Simulation summary

We ran PET-OMat-S (machine-learned potential) on monoclinic PdTe5 (space group C2/m) (+2% biaxial strain parallel to (001)) and found that its V/N is 29.9 Å3/atom.
When triclinic AlSe2 (space group P-1) (cell parameters taken from AlS2) is calculated with HSE12s, the calculated direct band gap is 2.271 eV.
When KLiMg3O4 (space group Cm) is calculated with evGW@r²SCAN, the calculated direct band gap is 6.777 eV.
When tetragonal Ti4CrN4 (space group I4/m) is calculated with BEEF-vdW, the net magnetization is 0.08 Bohr magnetons per atom.
When cubic Ba2NbIrO6 (space group Fm-3m) is calculated with BLYP, the ΔE_f is -2.57 eV atom⁻¹.
We ran DFT-r2SCAN on monoclinic AuSn4InSb4 (space group P2) (-1.5% uniaxial strain parallel to [001]) (remark: doubtful) and found that its average DOS within approximately ±0.2 eV of the Fermi level is 0.464 states/eV per atom.
When rhombohedral ordered Hg0.25Zn0.75S0.5Se0.5 (space group R3m) is calculated with DFT-PBEsol (remark: doubtful: the gap is so narrow that the bands may be inverted), the hole effective mass (harmonic mean over directions) is 0.159 m0.
When orthorhombic Y2CuGe6 (space group Amm2) is calculated with DFT-r2SCAN, the V/N is 19.4 Å3/atom.
When trigonal WPt2S4Se2 (space group P3m1) is calculated with rev-vdW-DF2, the V/N is 19.6 Å3/atom.
When NiTa2Br12 (space group P-1) is calculated with DFT-PBEsol, the average electron effective mass is 2.11 m0.
When orthorhombic Co3CuPtNi3 (space group Fmmm) is calculated with EAM (force field), the compression modulus is 185 GPa.
We ran PET-OMat-S (machine-learned potential) on eta2-AlCu (space group C2/m) (+2.25% biaxial strain parallel to (001)) and found that its strain energy is 8.855 meV per atom and its direction-averaged in-plane stress σ_ip (positive for tension) is 4.333 GPa.
We ran PET-OMat-S+D3(BJ) (machine-learned potential) on triclinic SiO2 (silicon dioxide) (space group P1) and found that its V/N is 17.2 Å3/atom. Experimentally, SiO2 (P1) has a volume of 14.74 Å³/atom (diffraction).
When tetragonal Hf4Nb4Mo (space group I4/mmm) is calculated with PET-OMat-S (machine-learned potential), the V/N is 19.7 Å3/atom.
We ran TM on ZrTiSe3Te (space group Cm) (at 1.5 GPa) and found that its average DOS within approximately ±0.2 eV of the Fermi level is 0.215 states/eV per atom.
When FePt2Ni (space group I4/mmm) is calculated with PET-OMat-S (machine-learned potential), the frequency of the lowest Γ-point optical mode (negative values denote imaginary frequencies) is 111.7 1/cm.
When tetragonal Nb3Fe2Cu (space group P4/mmm) (cell parameters taken from Hf3Fe2Cu) is calculated with MS-PBEl, the net magnetization is 0.40 Bohr magnetons per atom.
We ran DFT-r2SCAN on Ru2PtPdNi4 (space group Pmm2) (-2% biaxial strain in the (010) plane) and found that its average DOS within approximately ±0.2 eV of the Fermi level is 1.587 states/eV per atom, its strain energy is 9.626 meV per atom and its direction-averaged in-plane stress σ_ip (positive for tension) is -6.485 GPa.
When Ca4RhIn3 (space group Pmm2) is calculated with SevenNet-l3i5 (machine-learned potential), the frequency of the lowest Γ-point optical mode (negative values denote imaginary frequencies) is 33.59 1/cm.
We ran DFT-r2SCAN on rutile germania (space group P4_2/mnm) (+1% uniaxial strain parallel to [100]) and found that its strain energy is 0.499 meV per atom and its uniaxial stress σ (positive in tension) is 2.221 GPa.
When tetragonal GdSbO4 (space group I4_1/a) is calculated with DFT-r2SCAN, the frequency of the lowest Γ-point optical mode (negative values denote imaginary frequencies) is 88.16 1/cm.
When orthorhombic La3NbO7 (space group Cmcm) (+0.8% uniaxial strain parallel to [010]) is calculated with mBEEF, the calculated direct band gap is 3.614 eV.
We ran MS-PBEl on trigonal Hf3MoS5Te3 (space group P3m1) (remark: doubtful: it includes the strain energy of another functional's geometry) and found that its ΔE_f is -1.00 eV atom⁻¹.
When cubic Cs2InBiI6 (space group Fm-3m) (ε_biax = +3% in the (111) plane, all other strains zero) is calculated with DFT-r2SCAN, the strain energy is 7.069 meV per atom and the direction-averaged in-plane stress σ_ip (positive for tension) is 0.709 GPa.